Calculated properties

zirconium monosulfide, film with its surfaces parallel to the (10-10) planes, about 12 Å thick, with Se for the outermost S; DFT (r2SCAN); work function φ: 3.9 eV
tetragonal Ti2HfCN2 (110) surface [I4/mmm], 4.4 Å film; DFT (r2SCAN); work function φ: 2.6 eV
hexagonal ZrNbN2 (11-20) surface [P-6m2], 6.1 Å film; DFT (r2SCAN); work function φ: 3.8 eV
monoclinic PtPdSi2 (010) surface [P21/m], 3.6 Å film; DFT (r2SCAN); work function φ: 5.1 eV
Au2Al, film with its surfaces parallel to the (110) planes, about 9 Å thick, with Hf for the outermost Al; DFT (PBE); work function φ: 4.6 eV
FeSi-type RuSi [P213], (001) surface, 11.7 Å film; DFT (r2SCAN); work function φ: 4.6 eV
Re3Ni [P63/mmc], (0001) surface, 4.4 Å film; optB88-vdW; work function φ: 5.1 eV
orthorhombic HfTa2Si6 (001) surface [C222], 19.9 Å film; DFT (r2SCAN); work function φ: 4.1 eV
rhombohedral ScInN2 (11-20) surface [R-3m], 8.2 Å film; DFT (PBE); work function φ: 4.0 eV
TaNbW2S8, Cl substituting for S (Cl_S) (next to 1 Nb, 1 Ta and 1 W) in a sheet, 1 in 24; DFT (PBE) (remark: doubtful); work function φ: 5.7 eV
D0a NbNi3 (100) surface, 8.4 Å film; DFT (PBEsol); work function φ: 4.9 eV
orthorhombic PdAg2ZnAl4 (010) surface [Amm2], 5.9 Å film; DFT (PBE); work function φ: 4.3 eV
orthorhombic NbWMo (100) surface [Fmm2], 6.3 Å film; DFT (PBEsol); work function φ: 4.0 eV
RhCuAl2 [C2/m], (010) surface, 8.6 Å film; DFT (PBEsol); work function φ: 4.3 eV
1T''-niobium ditelluride (010) surface, 3.6 Å film; DFT (PBEsol); work function φ: 5.0 eV
rutile-type ruthenium dioxide (100) surface, 11.2 Å film; DFT (PBE); work function φ: 5.8 eV [measured: RuO2 (P42/mnm): work function = 4.9 eV]
monoclinic SnGeBi4Se8 [Cm], nanosheet, 1 layer; PBE+D3(BJ) (remark: doubtful); work function φ: 5.6 eV
orthorhombic PtSn4 (001) surface [Ccce], 9.6 Å film; DFT (PBEsol); work function φ: 4.4 eV [measured: PtSn4 (orthorhombic PtSn4, Ccce): work function = 4.7 eV (film, (010) face, photoemission secondary electron cut-off)]
rock-salt ScP [Fm-3m], (001) surface, 15.8 Å film; DFT (PBEsol); work function φ: 4.5 eV
tetragonal Zr3Ga2 (100) surface [P4/mbm], 7.3 Å film; DFT (PBE); work function φ: 3.3 eV
PbSn [R-3m], (11-20) surface, 8.5 Å film; DFT (PBEsol); work function φ: 3.8 eV
YSc2N3 [P-3m1], (10-10) surface, 5.6 Å film; DFT (PBEsol); work function φ: 3.8 eV
monoclinic MoReS3Se [Pm], nanosheet, 2 layers; PBE+D3(BJ) (remark: doubtful); work function φ: 4.1 eV
hexagonal PtAu (11-20) surface [P-6m2], 7.0 Å film; DFT (r2SCAN); work function φ: 5.1 eV
CaB6 [Pm-3m], (110) surface, 14.7 Å film; DFT (PBEsol); work function φ: 5.1 eV [measured: CaB6 (Pm-3m): work function = 2.86 eV (thermionic emitter)]
bismuth telluride, Si substituting for Bi (Si_Bi) in a sheet, 25% Si; DFT (PBEsol); work function φ: 4.9 eV
gallium-I (001) surface, 11.6 Å film; DFT (PBEsol); work function φ: 4.2 eV [measured: Ga (α-Ga, Cmce): work function = 4.35 eV]
Al4Te2SeS, P substituting for S in a sheet, 1 in 4; DFT (PBEsol) (remark: doubtful); work function φ: 5.0 eV
monoclinic RuNiGe2 (001) surface [P21/m], 12.6 Å film; DFT (r2SCAN); work function φ: 4.6 eV
orthorhombic HfTiN (010) surface [Cmmm], 15.0 Å film; DFT (PBEsol); work function φ: 3.6 eV
WMo2Si6, film with its surfaces parallel to the (001) planes, about 10 Å thick ({100} on the underlying tetragonal axes), with Ti for the outermost Mo; DFT (PBE); work function φ: 4.3 eV
Ta2PdSe6, Cl substituting for Se (Cl_Se) (site 3 of 3) in a sheet, 5.56% Cl; optB88-vdW; work function φ: 5.0 eV